We ran harmonic transition-state theory on RPBE//rev-vdW-DF2 on loss of one H atom from adsorbed CH2 to the surface, forming CH* and H*, on Al-terminated RuAl(100) and found that its log10 of the forward rate constant in s⁻¹ (200 °C) is -2.8, its log10 of the forward rate constant in s⁻¹ (300 °C) is 0.0, its log10 of the forward rate constant in s⁻¹ (400 °C) is 2.0 and its log10 of the backward rate constant in s⁻¹ (300 °C, per site at unit coverages) is 3.8.
When the gas-phase ion-pair formation e⁻ + GaF3(PMe3) → GaF3⁻ + PMe3⁺ + e⁻ is calculated with r²SCAN-D4//ωB97X-D3(BJ) (remark: not checked against measurements), the thermochemical threshold energy at 0 K is 7.35 eV.
When gaseous SnHI2 (name: hydridodiiodotin) is calculated with ωB97M-V//ωB97X-D3(BJ), the Sn 5p share of the orbital emptied by vertical ionization is 37 %, the I 5p share of the orbital emptied by vertical ionization is 36 %, the Sn 5s share of the orbital emptied by vertical ionization is 17 %, the H 1s share of the orbital emptied by vertical ionization is 7 % and the root-mean-square radius of the orbital emptied by vertical ionization is 2.3 Å.
When a Cl atom (bonded to 3 Ru of the surface) of reacted SiMe3Cl (split into C3H9Si (on O) and Cl (on Ru)) on Ru(0001), with a quarter layer of O in hcp hollows (2×2) (coverage 0.99 per nm²) is calculated with r²SCAN ΔSCF on r²SCAN+rVV10 geometries (remark: its lab check passed, but had no case like this; other products may be lower), the core-level Cl 2p3/2 binding energy (from the Fermi level, calibrated to one measured line) is 198.55 eV.
When the recoil ejection of C from the surface of bare TaC(100) surface (kick along the outward normal to the C atom, which has 5 C-Ta bonds to the surface and is outermost, 0.79 nm² cell at 0 K, one trajectory after a recoil of 9.255 eV) is calculated with r²SCAN molecular dynamics, the magnetic moment within the C's atomic spheres (at 51.16 fs) is 1.07 μB and the magnetic moment within the C's atomic spheres (at 66.25 fs) is 1.07 μB.
When a Si atom (bonded to 1 H at 1.49 Å and 3 C at 1.85 to 1.88 Å; bonded to the added H; 0.9 Å into the 4H-SiC from the interface at the Si face (0001) of 4H-SiC) at interstitial H (charge -1; 0.6 Å into the amorphous SiO2 from the interface at the Si face (0001) of 4H-SiC) in a stack of SiO2 on the (0001) and (000-1) surfaces of 4H-SiC is calculated with HSE06 ΔSCF (remark: atoms' shifts narrowly missed their lab check; one small model of the interface; the frozen core made Si's shifts 12% too large in test molecules), the core-level Si 2p binding-energy shift (relative to the same atom without the defect) is -0.74 eV.
We ran PBEsol on H at the Σ5 (001) twist GB in fcc Ir (one solute atom per 0.74 nm²) (remark: the same calculation in r2SCAN missed its lab check) and found that its segregation energy from an interstitial site in bulk Ir (negative if bound) (most stable site) is -0.63 eV.
We ran r2SCAN on an O atom (bonded to 2 Ga and 2 Zn; 3.84 Å from the defect) at interstitial H (charge +1; as a hydroxyl; nearest metals Zn at 2.4 Å, Zn at 2.5 Å, Zn at 2.5 Å, Zn at 2.6 Å and Ga at 2.8 Å) in amorphous In-Ga-Zn oxide (In:Ga:Zn = 1:3:6) (remark: such values missed their lab check; a learned potential made the glass) and found that its quadrupole coupling C_Q of ¹⁷O is -2.25 MHz and its field-gradient asymmetry η is 0.42.
We ran HSE06 on r²SCAN geometries on an In atom (neighbours O at 2.11, 2.12, 2.12, 2.20, 2.26 and 2.34 Å; nearest metal In at 3.16 Å; 4.02 Å from the defect) at an O vacancy holding two H (charge +1; as one H on metal and a hydroxyl; the missing O was bonded to 1 In and 2 Ga; nearest metals Ga at 2.0 Å, Ga at 2.2 Å, In at 2.3 Å, Zn at 2.9 Å and Zn at 3.0 Å) in amorphous InGaZnO4 (remark: not checked against measurements; a learned potential made the glass; it may ionize in a larger cell; this method's Ga and In couplings were 30 to 70% too small in two measured radicals; the isotropic part lacks core polarization; this form is never the stable one in HSE06) and found that its isotropic ¹¹⁵In hyperfine coupling is 144 MHz, its principal ¹¹⁵In hyperfine value (smallest in size) is 142 MHz, its principal ¹¹⁵In hyperfine value (middle in size) is 142 MHz and its principal ¹¹⁵In hyperfine value (largest in size) is 148 MHz.
We ran r2SCAN on interstitial Ge in CoSi2 [Fm-3m] and found that its relaxation volume (192-site supercell) is 12.4 Å³, its distance from the defect atom to the nearest Co atom is 2.42 Å and its Bader charge of the Ge defect atom is 0.20 e.
When SiHCl3 on clean Si0.5Ge0.5(100), p(2×2) reconstruction with asymmetric (buckled) dimers (coverage 0.82 per nm², reacted: split into SiHCl2 (on Ge) and Cl (on Si), 1 Si-Cl bond opened) is calculated with r²SCAN+rVV10 (remark: this method missed its lab check; one random arrangement of the alloy; other products may be lower), the reactive adsorption energy from the gas (negative if exothermic) is -2.12 eV.
We ran DLPNO-CCSD(T)/CBS//B3LYP-D4 plus ωB97M-V/SMD solvation with no outer waters and a literature proton hydration energy on the aqueous equilibrium [WO3(OH)]⁻ ⇌ [WO4]²⁻ + H⁺ (remark: the same calculation in ωB97M-V/SMD missed its lab check; the method's mean absolute error on like measurements is 4.4 log units) and found that its pKa at 25 °C is 11.0.
When filled Re3B-type V3PN is calculated with PBEsol (remark: not checked against measurements; the phonons aren't converged), the electron-phonon coupling constant λ is 1.30, the transport electron-phonon coupling constant λ_tr (along a) is 1.27, the transport electron-phonon coupling constant λ_tr (along b) is 1.06, the transport electron-phonon coupling constant λ_tr (along c) is 1.19 and the logarithmic average phonon energy ω_log is 14.6 meV. When it is measured, the electron–phonon coupling constant is 0.55 (polycrystal, by McMillan's formula, McMillan formula from Tc and Debye temperature).
We ran LC-ωPBE-D3(BJ)/SMD//B3LYP-D4 on the aqueous cleavage of the Si-O bond of Si(OH)3-OPO(OH)2 (a cluster model of phosphosilicate glass) by water (helped by H3PO4) (3 further explicit waters, etchant at 1 mol/L, associative path) (remark: this method missed its lab check; in ωB97M-V/SMD it lies below a neighboring minimum, so is no barrier from that side) and found that its Gibbs energy of the second transition state relative to the separated reactants (H transfer, 25 °C) is 21.8 kJ/mol.
We ran LDA on r²SCAN+rVV10 geometries on an unsupported 4-cation-layer (001) slab cleaved from ferroelectric o-Hf0.5Zr0.5O2 (Pca21) (polar axis c, Hf and Zr in alternate planes, with 2 H2O taken up on each face and 1 × (H⁺ taken off on the positive face and H⁺ added on the negative face) per 26 Å² cell) (remark: not checked against measurements; rough, as the bare film leaves this phase) and found that its energy change from the bare film (per cell, taking up H2O, negative if favorable) is -7.854 eV.
When interstitial Co in wurtzite GaN [P63mc] (charge +2, spin 3/2, about C3v symmetry, nucleus: Ga with 4 N at 1.90 to 2.02 Å and 1 Co at 2.58 Å, 2.58 Å from the atom with the most spin, mean of 3 alike) is calculated with r²SCAN on HSE06 geometries, the net spin on the atom (in its Voronoi cell) is -0.003 electrons.